{"formula": "Cs2AgCdCl6", "sg": "I4/mmm", "xc": "DFT (r2SCAN)", "calculated density [g/cm^3]": 3.98, "cohesive energy Ec [eV atom⁻¹]": 2.85}
{"formula": "NaCrB2O5", "sg": "P-1, #2", "xc": "r²SCAN+U", "formation energy [eV atom⁻¹]": -2.44}
{"formula": "ordered Cs0.5Li0.5MnAs", "sg": "P4/nmm, #129", "xc": "r²SCAN+rVV10", "calculated density [g/cm^3]": 4.81, "cohesive energy Ec [eV atom⁻¹]": 3.25}
{"formula": "Cs2CuInBr6", "sg": "P4/mmm, #123", "xc": "HSEsol", "formation energy [eV atom⁻¹]": -1.25}
{"formula": "LiIO4 (lithium periodate)", "sg": "P2/c, #13", "xc": "rev-vdW-DF2", "calculated density [g/cm^3]": 4.83, "decomposition energy ΔEd (compound minus competing phases) [meV/atom]": 121}
{"formula": "InPF6", "sg": "R-3m, #166", "xc": "DFT (r2SCAN)", "calculated density [g/cm^3]": 3.65, "decomposition energy ΔEd (compound minus competing phases) [meV/atom]": 34, "cohesive energy Ec [eV atom⁻¹]": 4.01}
{"formula": "Pb3VO5", "sg": "Cmcm, #63", "xc": "r²SCAN+U", "atomic volume [Å^3/atom]": 17.1}
{"formula": "hexagonal lanthanum(III) oxide", "sg": "P-3m1, #164", "case": "spin-unpolarized", "lab value": "La2O3 (Ia-3): volume 18.62 Å³/atom (diffraction)", "xc": "DFT-PBE", "atomic volume [Å^3/atom]": 16.6}
{"formula": "Ni9O10", "sg": "P2/m, #10", "xc": "r²SCAN+U", "atomic volume [Å^3/atom]": 9.5}
{"formula": "CrFe5C2", "sg": "P2_1/m, #11", "xc": "DFT-PBE", "formation energy [eV atom⁻¹]": 0.04}
{"formula": "KMnSi2O6", "sg": "C2/c, #15", "xc": "r²SCAN+U", "formation energy [eV atom⁻¹]": -2.69}
{"formula": "KCoO2", "sg": "P2_1/c, #14", "xc": "r²SCAN+U", "net magnetic moment μ [Bohr magnetons per atom]": 0.00}
{"formula": "Be4ZrN4", "sg": "P2/m, #10", "xc": "DFT (r2SCAN)", "calculated density [g/cm^3]": 3.84, "cohesive energy Ec [eV atom⁻¹]": 5.66}
{"formula": "ScFeCo2", "sg": "R-3m", "xc": "DFT-PBE", "maximum local magnetic moment [μB]": 2.42, "μ0M [T]": 0.95, "abs(P(EF)) [%]": 47, "lowest energy among non-FM spin configurations, referenced to FM [meV per magnetic atom]": 87}
{"formula": "K2PdAs2", "sg": "Cmcm, #63", "xc": "HSEsol", "theoretical energy band gap [eV]": 1.57}
{"formula": "Mg2BeTeO6", "sg": "Pnma, #62", "xc": "DFT (r2SCAN)", "net magnetic moment μ [Bohr magnetons per atom]": 0.00}